crystal & symmetry & functional & f-ion oxidation state (Hubbard-I) & Hubbard-I excitation energy for fⁿ → fⁿ⁺¹ + valence-band hole [eV] \\
\hline
DyLiTe$_2$ & No. 10 & the Hubbard-I limit (on PBEsol, with multiplets scaled to measurement) & 3 & 2.7 \\